Crystal, Symmetry, Case, Functional, Remark, Ionization potential [eV], measured
GeO2, -, "thin (100)-oriented layer, around 11 Å in thickness", DFT (PBEsol), -, 8.33, -
LiGaS2, -, "thin (11-20)-oriented layer, thickness ≈ 8 Å, indices referred to the ordered cell, O substituted for the outermost S", PBE0@PBE, -, 6.95, -
Rb2PtC2, P-3m1, "(11-20) surface, 11.0 Å film", r2SCAN meta-GGA, -, 1.93, -
(11-20) In2GaAsSb2 surface, No. 156, film 9.0 angstroms in thickness, HSE06 hybrid DFT, -, 5.10, -
(010) Al6As2PSb3 surface, No. 8, film 18.7 angstroms in thickness, DFT (PBEsol), -, 4.83, -
(11-20) Cu2GaAlO4 surface, No. 164, film 4.4 angstroms in thickness, DFT (PBE), -, 4.71, -
rutile SnO2, P42/mnm, "(110) surface, 13.5 Å film", DFT (PBEsol), -, 7.55, SnO2 (P42/mnm): ionisation energy = 8.6 eV
HfTiS4, Cmmm, "(010) surface, 12.6 Å film", r2SCAN meta-GGA, -, 6.38, -
chalcopyrite CuGaSe2, I-42d, "(110) surface, 10.1 Å film", optB86b-vdW, -, 5.32, -
PdPtTe2S2, -, isolated sheet, DFT (PBE), -, 4.93, -
Cd2ZnTe3, I-4m2, "(100) surface, 4.6 Å film", DFT (PBE), -, 5.35, -
beta-Si3N4, P63/m, "(0001) surface, 5.8 Å film", HSE06@PBE, -, 7.08, -
ZrSnS4, P2/m, "sheet, 2 layers", HSE03, -, 7.05, -
wurtzite GaAs, P63mc, "(10-10) surface, 7.0 Å film", DFT (PBE), -, 5.00, GaAs (F-43m): ionisation energy = 5.5 eV (photoemission threshold)
PtAsBr, No. 156, "isolated sheet, 3 layers thick", DFT (PBE), doubtful: the smearing may have much effect on the result, 5.40, -
(10-10) In6P3SbAs2 surface, No. 157, film 12.8 angstroms in thickness, r2SCAN+rVV10, -, 5.17, -
GaSe, -, isolated sheet, DFT (PBEsol), -, 5.87, -
(11-20) CuPt-ordered In0.5Al0.5P surface, No. 160, film 4.0 angstroms in thickness, r2SCAN meta-GGA, -, 5.99, -
Sb2Se2Te, No. 166, "isolated sheet, 2 layers thick", HSE03, -, 5.28, -
(010) In2AlP3 surface, No. 44, film 18.2 angstroms in thickness, HSE06@PBE, -, 5.70, -
(10-10) ordered Mg0.5Zn0.5O surface, No. 166, film 3.5 angstroms in thickness, PBE+D3(BJ), -, 5.45, -
TiO2-II, Pbcn, "(100) surface, 9.1 Å film", DFT (PBEsol), -, 7.78, TiO2 (phase not stated): ionisation energy = 7.3 eV
Cd2PCl, -, "(11-20) film, about 9 Å thick (on the ordered crystal's own axes), with As for the outermost P", DFT (PBEsol), -, 5.22, -
(110) InBTeF4 surface, No. 216, film 5.4 angstroms in thickness, r2SCAN+SOC, "doubtful: the cells may differ in a second way, such as a distortion that only some of them made, so their differences needn't come from the stated change", 8.11, -
(110) zinc-blende SnC surface, -, 7.1 Å film with H-terminated surfaces, DFT (PBE), -, 4.51, -
SiO2, -, "thin (100)-oriented layer, around 8 Å in thickness", DFT (PBE), -, 8.64, -
AuH4CoO4, No. 2, "isolated sheet, 2 layers thick", LDA+U, -, 3.89, -
wurtzite CdTe, P63mc, "(10-10) surface, 11.9 Å film", r2SCAN+D4, -, 5.54, CdTe (F-43m): ionisation energy = 5.7 eV
(10-10) Pb3STe2 surface, No. 164, film 7.8 angstroms in thickness, DFT (PBE), -, 4.63, -
(0001) β-Sn3N4 surface, -, film 5.2 angstroms in thickness, r2SCAN meta-GGA, -, 5.80, Sn3N4 (Fd-3m): ionisation energy = 5.9 eV (film)
Al2In3GaSe6, -, isolated sheet, PBE0@PBE, doubtful, 6.74, -
Ge2SSe, P21/m, "sheet, 4 layers", HSE06@PBE, -, 5.02, "Ge2SSe (alloy, Pnma): ionisation energy = 5.6 eV (XPS)"